PET-MAD-S 1.6 (machine-learned potential) gives monoclinic ordered Nb₀.₅Ta₀.₅S₁.₅Se₀.₅ [Pm, No. 6] (remark: doubtful: it includes the strain energy of another functional's geometry) a formation energy of -1.1 eV/atom.
Measurements on ZnO (P63mc) find an ionisation energy of 7.3 eV (n-type, photoelectric emission). LDA predicts that a (110) slab of B3 ZnO (thickness t = 6.4 Å) has an ionization energy of 6.3 eV.
LDA gives the (100) surface of Li2LuCl5 [I4/m] (4.0 Å film) an electron affinity of 5.1 eV.
HSE06 predicts that a sheet of Pt1 S4 Ta1 (remark: doubtful: this k-mesh is coarse for a metal) has a work function of 5.3 eV.
PET-OMAD-S (machine-learned potential) gives monoclinic ordered Sc₀.₇₅Al₀.₂₅N [P2/c, No. 13] a volume of 10 Å³/atom.
Measurements on B1 P1 (sphalerite, F-43m) find a density of 2.89 g/cm³ (300 K, pycnometry). PBE predicts that cubic B1 P1 [Fm3̄m, No. 225] has a lattice constant a of 4.326 Å, a density of 3.429 g/cm³, a mean distance to the nearest neighbour of 2.163 Å and a mean distance from P to its 6 nearest neighbours of 2.163 Å.
optB88-vdW predicts that a neutral In-on-Sc antisite in In2ScAlO4 [P-3m1] (32-atom cell, from the pure elements) (remark: doubtful: it includes the strain energy of another functional's geometry) has a formation energy of 6.0 eV.
PBEsol gives tetragonal C1 N4 Nb5 [I4/m, No. 87] (remark: without LO-TO splitting) a highest zone-center phonon frequency of 676 cm-1.
RPBE gives the (11-20) surface of Li4Ag2InBi [R3m] (9.3 Å film) a density of states within about 0.2 eV of the Fermi level of 0.348 states/eV per atom.
revPBE predicts that a sheet of Bi1 Sb1 Se4 Sn1 (remark: doubtful) has an ionization energy of 5.3 eV.
PBE gives Ba2Sr2MoRuO8 [Amm2] a mean distance from Mo to its 6 nearest neighbours of 1.972 Å.
PBE+D3(BJ) gives S_Br (next to 3 Pb) in trigonal Br2 I4 Pb2 Sn1 [P3m1, No. 156] (1 in every 8 substituted) a net spin moment of the cell of 0.965 μB and a largest spin moment on one atom of 0.218 μB.
PBEsol predicts that a (100) slab of orthorhombic As3 Bi1 Ni4 [Imm2, No. 44] (thickness t = 7.3 Å) has a mean distance to the nearest neighbour of 2.336 Å, a distance between the film's outermost nuclei of 5.921 Å and a shortest distance between two atoms of 2.244 Å.
Measurements on Ga0.25Al0.75N (alloy, wurtzite, P63mc) find a band gap of 5.25 eV (film, 300 K, deep-UV photoluminescence). PBEsol gives monoclinic ordered Ga₀.₂₅Al₀.₇₅N [Pm, No. 6] a calculated widest gap near the Fermi level of 3.432 eV and a calculated gap between filled and empty levels of 3.432 eV.
LDA gives the (100) surface of Sc4O3Se2S [C2] (17.5 Å film) (remark: doubtful: the cells may differ in a second way, such as a distortion that only some of them made, so their differences needn't come from the stated change) an electron affinity of 3.5 eV.
r²SCAN gives D03 Mg₃La a density of states within about 0.4 eV of the Fermi level of 0.447 states/eV per atom.